Formula	Space group	Case	Method	Remark	Result	experiment
orthorhombic ZnGeCS	Pmm2, no. 25	-	DFT-r2SCAN	-	minimum optical phonon frequency ω_min at the Γ point (imaginary modes negative) 135.6 cm⁻¹	-
tetragonal BaZnAsF	P4/nmm, no. 129	-2.4% strain along the [100] axis, no transverse cell relaxation	DFT-r2SCAN	-	E(ε) − E(0) 4.582 meV/atom; uniaxial tensile stress (negative in compression) -2.936 GPa	-
cubic Cs2SiF6	Fm-3m, no. 225	-	DFT-PBE	-	volume 20.7 A^3/atom	volume = 19.52 Å³/atom (diffraction)
ZrIr2	Fd-3m	-	WC	-	mean density of states in a window of roughly ±0.2 eV centred on E_F 0.937 states/eV per atom	-
L12 AuCu3	-	ε_[001] = +1%, uniaxial	DFT-PBEsol	-	minimum optical phonon frequency ω_min at the Γ point (imaginary modes negative) 121.5 cm⁻¹	-
rutile-type NiF2	-	(001)-plane biaxial strain: +3%, cell clamped out of plane	CHGNet 0.3.0 (machine-learned potential)	without LO-TO splitting	maximum zone-center phonon frequency (no LO-TO splitting) 375 cm⁻¹	-
wurtzite CdTe	P63mc	-	DFT-PBEsol	-	calculated smallest direct gap 0.715 eV	CdTe (P63mc): band gap = 1.47 eV (film, UV-Vis absorption)
Al2PSb	R3m	-0.8% biaxial strain in the (11-20) plane	PET-OMAD-S (machine-learned potential)	-	volume 24.2 A^3/atom	-